Calculated properties

Crystal & Symmetry & Case & experiment & Functional & Volume [Å³ per atom] \\
\hline
Sr₂MgBN₃ & P4/mmm & - & - & BEEF-vdW & 16.4 \\
ordered Hg₀.₆Zn₀.₄S & I-4m2 & - & - & PET-OMat-S (machine-learned potential) & 24.0 \\
C₈H₈N₄O₂ & P2₁/c & 2 GPa & C8H8N4O2 (P21/c) at ambient pressure: volume = 8.95 Å³/atom (100 K, diffraction) & rVV10 & 8.1 \\
TlPbBr₃ & Pm-3m & - & - & GGA-PBEsol & 39.0 \\
BiTe & F-43m & - & BiTe (P-3m1): volume = 33.89 Å³/atom (diffraction) & r²SCAN & 46.3 \\
Cu₄LiAl & C2/m & [001] axis strained uniaxially by +2% & - & GGA-PBEsol & 12.0 \\
CaLa₂MnO₆ & R-3 & - & - & MACE-MPA-0 (machine-learned potential) & 13.4 \\
HfO₂ & P4₂/nmc & [110] axis strained uniaxially by -1.6% & unstrained HfO2 (P21/c): volume = 11.53 Å³/atom (diffraction) & HSE & 10.8 \\
GaVO₄ & Cmcm & [100] axis strained uniaxially by -0.75% & - & HSE & 11.6 \\
B1 AlN & - & [110] axis strained uniaxially by -1% & unstrained AlN (P63mc): volume = 10.43 Å³/atom (diffraction) & rSCAN & 8.2 \\
C₁₀H₁₄O₄Pt & P-1 & -0.5% biaxial strain parallel to (001) & unstrained C10H14O4Pt (P-1): volume = 9.54 Å³/atom (200 K, diffraction) & r²SCAN+rVV10 & 8.9 \\
Pd₂Au₅AgHg & P-1 & P-1 atomic arrangement with 100% mixed pairs & - & r²SCAN & 17.3 \\
zinc-blende CdS & - & - & volume = 24.81 Å³/atom (diffraction) & mBEEF & 25.8 \\
HfTe₂ & P-3m1 & - & - & PET-OMAD-S (machine-learned potential) & 29.0 \\
TlKS & Pnma & - & - & PET-OMat-S+D3(BJ) (machine-learned potential) & 29.2 \\
ZrCo₂ & Fd-3m & - & volume = 13.89 Å³/atom (diffraction) & OFR2 & 13.1 \\